| formula | space group | case | theory | remark | result | observed |
|---|---|---|---|---|---|---|
| AlBNAs | Pmm2 | - | PET-OMat-S (machine-learned potential) | - | bulk modulus B 118 GPa | - |
| WMoSe$_2$Te$_2$ | P$\bar{6}$m2 | - | r2SCAN+rVV10 | doubtful: it includes the strain energy of another functional's geometry | formation energy per atom -0.38 eV atom⁻¹ | - |
| Ba2Ti2Se3Te3 | P-6m2 | at 2 GPa | PBE | doubtful | N(E) within ~0.2 eV of E$_F$ 0.434 states/eV per atom | - |
| barium iodide (BaI$_2$) | P$\bar{3}$m1 | - | PBE+D3(BJ) | - | atomic volume 50.1 A^3/atom | BaI2 (Pnma): volume 42.18 Å³/atom (diffraction) |